Computed values

We ran DFT-r2SCAN on a Ba2SnTe3(001) slab (C2/c) (13.6 Å thick layer) and found that its computed minimum direct energy gap is 1.981 eV.
When a neutral Sb vacancy (next to 2 S and 4 Te) in a sheet of Sb4STe5 (40-atom cell, from the pure elements) is calculated with PET-MAD-S 1.6 (machine-learned potential), the formation energy is 1.16 eV.
When BeAg2SiSe4 (I-4) is calculated with DFT-PBEsol (remark: doubtful), the orientationally averaged electronic relative permittivity εr,∞ is 8.278 and the directionally averaged long-wavelength refractive index is 2.877.
When a Ta2Co3Sn(10-10) slab (P6_3/mmc) (12.9 Å thick layer) is calculated with DFT-HSE06 (remark: doubtful: it includes the strain energy of another functional's geometry), the surface energy γ is 2.82 J/m².
When Sr2CaAg2Al7 (C2/m) is calculated with PBEsol+D3(BJ), the N(E) within ~0.4 eV of EF is 0.413 states/eV per atom.
We ran DFT-PBEsol on a CaRuSn(100) slab (P4/nmm) (13.5 Å thick layer) and found that its E_vac − EF is 3.62 eV.
When a substitutional Cl impurity at the O site (Cl_O) (2-fold site) in PdHgRh2O6 (Cmmm) (sublattice concentration 1/18) is calculated with SevenNet-l3i5 (machine-learned potential), the substitution energy is 1.66 eV.
We ran vdW-DF2 on the (100) surface of LuZnSn2 (P4/nmm) (6.4 Å film) and found that its N(E) within ~0.2 eV of EF is 0.644 states/eV per atom.
When a neutral S vacancy (site 1 of 6) in Cd2Zn5S6Se (R3m) (42-atom cell, from the pure elements) is calculated with DFT-r2SCAN, the formation energy is 4.17 eV.
When Sn4S3Se3Te2 (Pm) is calculated with TM, the N(E) within ~0.4 eV of EF is 0.199 states/eV per atom.
When a SrAgVTe3(001) slab (P2_1/m) (9.4 Å thick layer) is calculated with DFT-HSE06 (remark: doubtful), the computed Eg is 0.56 eV.
When the (100) surface of Cs2GeF2Cl4 (I4/mmm) (14.0 Å film) is calculated with DFT-PBEsol, the surface energy γ is 0.10 J/m².
When FeZn2Ga6 (P-62m) is calculated with PET-OMat-S (machine-learned potential), the E_f is 0.00 eV/atom.
When a substitutional Ge impurity at the Pt site (Ge_Pt) in Cu3Au-type TiPt3 (sublattice concentration 1/24) is calculated with DFT-HSE06, the N(E) within ~0.4 eV of EF is 0.583 states/eV per atom.
We ran DFT-HSE06 on Lu2Te3 (Fddd) and found that its computed minimum direct energy gap is 1.263 eV.
We ran DFT-r2SCAN on ordered Ta5Ge2.5Si0.5 (F222) and found that its cell parameter a is 9.344 Å, its b-axis lattice constant is 9.344 Å and its cell parameter along the c axis is 12.02 Å.
We ran DFT-HSE06 on Cd substituting for In in InAu2Bi (Pmmn) (1 in 8) and found that its N(E) within ~0.4 eV of EF is 0.328 states/eV per atom.
We ran DFT-HSE06 on SrCaHgAs2 (Cmc2_1) and found that its computed Eg is 0.74 eV.
When a MgBeZn2Te4(11-20) slab (P3m1) (4.2 Å thick layer) is calculated with DFT-r2SCAN, the E_vac − E_CBM is 2.70 eV.
When a substitutional Hf impurity at the Nb site (Hf_Nb) in NbNiB (P-62m) (sublattice concentration 1/9) is calculated with DFT-PBEsol (remark: doubtful: the average over energy may be far from the value at the Fermi level itself, and can even change the other way), the N(E) within ~0.4 eV of EF is 0.621 states/eV per atom.
We ran DFT-HSE06 on NiPd3Au3In2 (Cm) and found that its N(E) within ~0.4 eV of EF is 0.288 states/eV per atom and its ΔH_mix relative to Pd4Au3In2 (C2/m) and Ni4Au3In2 (C2/m) is 14.84 meV per atom.
We ran DFT-PBEsol on Sb substituting for S in Ag2Al2STe3 (C2) (1 in 6) (remark: doubtful) and found that its total magnetization of the cell is 0.499 μB and its largest atomic spin magnetic moment is 0.094 μB.
When N substituting for S in Ti5S4 (I4/m) (1 in 12) is calculated with DFT-PBEsol, the N(E) within ~0.4 eV of EF is 0.734 states/eV per atom.
When FeCo2Ge (Fm-3m) is calculated with MS2, the N(E) within ~0.4 eV of EF is 0.605 states/eV per atom, the spin polarisation near the Fermi level is -44.40 % and the largest atomic spin magnetic moment is 2.963 μB.
We ran DFT-PBEsol on a neutral O interstitial (O_i) in Ag6Cu5Al (Amm2) (36 atoms per supercell, pure elements as reference) (remark: doubtful) and found that its formation energy is -2.20 eV.
When Zn substituting for Hg in Cd2Hg2SeTe3 (P-4m2) (1 in 8) is calculated with DFT-HSE06 (remark: doubtful: it includes the strain energy of another functional's geometry), the substitution energy is -0.64 eV.
When neutral interstitial Sn (Sn_i) in Zr3Nb2Sn3 (P6_3/mcm) (32 atoms per supercell, pure elements as reference) is calculated with DFT-PBEsol, the formation energy is -0.13 eV.
When Sr3NiPtO6 (R-3c) is calculated with DFT-r2SCAN, the cell parameter a is 9.580 Å and the cell parameter along the c axis is 11.20 Å. Experimentally, it has a = 9.589, c = 11.2 Å (K4CdCl6-type, hexagonal setting, 300 K, powder X-ray diffraction).
When a substitutional Zn impurity at the Ga site (Zn_Ga) (next to 1 As and 3 Sb) in ordered GaAs0.5Sb0.5 (Pmn2_1) (sublattice concentration 1/16) is calculated with DFT-r2SCAN, the computed widest DOS gap near the Fermi level EF is 0.268 eV and the computed energy gap between occupied and unoccupied states is 0.000 eV. Experimentally, undoped GaAs0.5Sb0.5 (alloy, F-43m) has a band gap of 0.81 eV.
We ran v2-sregTM on a neutral H interstitial (H_i) in Sc3Ru2Ni (P4/mmm) (24 atoms per supercell) and found that its N(E) within ~0.4 eV of EF is 0.452 states/eV per atom.
We ran DFT-HSE06 on an InGa4As2Sb3(11-20) slab (R3m) (8.5 Å thick layer) and found that its computed Eg is 1.38 eV.
When Ni4In6BiSb (Amm2) is calculated with DFT (LDA) (remark: doubtful: it includes the strain energy of another functional's geometry), the E_f is -0.13 eV/atom.